Simulation summary

1. HfSSe in #156: r²SCAN+D3(BJ)-ATM mean atomic volume 24.0 Å³ per atom
2. zincblende indium monoarsenide in #216: DFT (LDA) mean atomic volume 27.4 Å³ per atom [experiment: volume 27.79 Å³/atom (diffraction)]
3. ferroelectric LiNbO3 in R3c, +0.5% uniaxial strain along [1-100]: PET-MAD-S 1.6 (machine-learned potential) mean atomic volume 10.6 Å³ per atom [experiment: unstrained LiNbO3 (R3c): volume 10.62 Å³/atom (300 K, diffraction)]
4. TaW3Mo3 in Cm, -0.5% biaxial strain in the (001) plane: SevenNet-0 (machine-learned potential) mean atomic volume 16.3 Å³ per atom
5. RuAgCu intermetallic in #156: PET-OMat-S (machine-learned potential) mean atomic volume 14.5 Å³ per atom
6. rocksalt zirconium(IV) carbide, under 15 GPa pressure: PET-MAD-S 1.6 (machine-learned potential) mean atomic volume 12.3 Å³ per atom [experiment: ZrC (Fm-3m) at ambient pressure: volume 12.98 Å³/atom (298 K, diffraction)]
7. SnGe2Si3N8 in Pm, at 5 GPa: PET-OMat-S (machine-learned potential) mean atomic volume 11.8 Å³ per atom
8. LuCuSn intermetallic in #186, -1.6% (10-10) biaxial strain: DFT (r2SCAN) mean atomic volume 20.0 Å³ per atom
9. Zr5Co4Ni intermetallic in #123: DFT (PBE) mean atomic volume 16.3 Å³ per atom
10. chromium gallium carbide MAX phase, uniaxial strain ε = -1.5% along [1-100]: MACE-MPA-0 (machine-learned potential) mean atomic volume 11.1 Å³ per atom
11. Cd5ZnSSe5 in #8, uniaxial strain ε = -1.2% along [010]: PET-OMat-S (machine-learned potential) mean atomic volume 28.0 Å³ per atom
12. SnGeO2 in #8: rev-vdW-DF2 mean atomic volume 16.6 Å³ per atom
13. rubidium potassium iron oxide (Rb2KFe3O6) in #2: PBE+U mean atomic volume 17.8 Å³ per atom
14. GaBSb2 in #160: r²SCAN+D3(BJ) mean atomic volume 23.0 Å³ per atom
15. BAl3Sb4 in #25, under 3 GPa pressure: optB88-vdW mean atomic volume 25.3 Å³ per atom
16. hexagonal zinc monosulfide: revPBE+D3(BJ) mean atomic volume 19.2 Å³ per atom [experiment: volume 19.81 Å³/atom (diffraction)]